1. Mg5Rh3 (I4/mmm): r2SCAN+rVV10 volume 15.8 Å³ per atom
2. Y3CuSn2 (#62): r2SCAN+rVV10 volume 25.7 Å³ per atom
3. Ca3SnV4(PO4)8 (Cm): HSE06 volume 12.3 Å³ per atom
4. CsGeTaS5 (#2): r2SCAN+rVV10 volume 25.9 Å³ per atom
5. La4Ge3 (#220): r2SCAN+rVV10 volume 29.2 Å³ per atom
6. Pd2Te (Pnma): r2SCAN volume 18.5 Å³ per atom
7. Fe4Al3 (#12): r2SCAN volume 12.5 Å³ per atom
8. RuPt15B16 (#8): r2SCAN volume 11.6 Å³ per atom
9. Mn13Ge2 (#2): PBEsol volume 10.9 Å³ per atom
10. wurtzite-stannite Ag2HgSnSe4: HSEsol volume 27.2 Å³ per atom; vs observed: volume 27.13 Å³/atom (diffraction)
11. LiMo2O4 (#74): r2SCAN+U+rVV10 volume 11.7 Å³ per atom
12. LiMnHfSe4 (#74): r2SCAN volume 23.2 Å³ per atom